Simulation summary

compound & symmetry & system & functional & remark & result & expt. \\
\hline
Ga4AlNSb4 & Cm & - & PET-MAD-S 1.6 (machine-learned potential) & - & cell volume per atom 24.7 Å³ per atom & - \\
ZrPtS2Se2 & - & sheet, +4.5% uniaxial strain along a shortest lattice vector, other dimensions held & r2SCAN meta-GGA & - & directional harmonic mean hole mass ⟨1/mh*⟩⁻¹ 0.635 m_e; strain energy per atom 19.16 meV/atom; uniaxial membrane stress (negative in compression) 3.595 N/m & - \\
Hg4SSe2Te & P3m1 & - & DFT (PBEsol) & - & cell volume per atom 30.0 Å³ per atom & - \\
InGa2AlSb4 & Cm & - & PET-OMat-S (machine-learned potential) & - & incompressibility 42 GPa & - \\
ZnHgSTe & P4/mmm & - & DFT (PBEsol) & without LO-TO splitting & top zone-centre optical mode 229 cm⁻¹ & - \\
simple cubic bismuth & Pm-3m & starting from the P21/m structure & DFT (PBEsol) & - & cell volume per atom 33.5 Å³ per atom & Bi (R-3m): volume = 34.99 Å³/atom (4 K, diffraction) \\
HfNbCN & P3m1 & - & DFT (PBEsol) & - & E_f -1.21 eV atom⁻¹ & - \\
hafnium germanate & I41/a & +2.25% strain along [110], no Poisson relaxation & SevenNet-0 (machine-learned potential) & - & lowest optical phonon frequency at Γ (imaginary shown as negative) 118.7 cm⁻¹ & - \\
TlFeO3 & R-3c & ISPIN = 1 & DFT (PBE) & - & lattice constant a 5.385 Å; lattice constant c 12.92 Å; calculated density 9.464 g/cm³; average nearest-neighbour interatomic distance 2.003 Å & - \\
alpha-NaAlO2 & R-3m & +1.2% biaxial strain in the (0001) plane & DFT (PBE) & - & calculated minimum direct band gap 4.626 eV & - \\
WIrO4 & P-421m & - & DFT (PBE) & - & lattice constant a 4.639 Å; lattice constant c 6.344 Å; calculated density 10.70 g/cm³; average nearest-neighbour interatomic distance 1.966 Å & - \\
t-zirconia & - & - & HSE06 hybrid DFT & - & calculated minimum direct band gap 5.814 eV & ZrO2 (tetragonal, P42/nmc): smallest direct gap = 5.87 eV (film, nanostructure, 5 nm layers in Al2O3 nanolaminate, Al2O3 absorption subtracted, optical transmission and reflection) \\
NbTi2VO8 & Cm & - & r2SCAN meta-GGA & doubtful & conduction-band effective mass 2.20 m_e & - \\
Mg2H2GeO5 & Imm2 & +3% [010]/[001] shear strain & DFT (PBEsol) & - & calculated VBM–CBM gap 3.68 eV & - \\
NbSiC2 & P3m1 & - & DFT (PBEsol) & - & cell volume per atom 12.1 Å³ per atom & - \\
Ca3HfCAs2 & P-6m2 & - & DFT (PBEsol) & doubtful & density of states N(E) averaged over approximately EF ± 0.2 eV 0.344 states/eV per atom & - \\